(NH4)2SrFe(CN)6·2H2O (C2/c): theory against experiment

Volume. Calculations give 10.78 Å³/atom with r2SCAN+rVV10. Measurements give 11.07 Å³/atom (150 K, diffraction).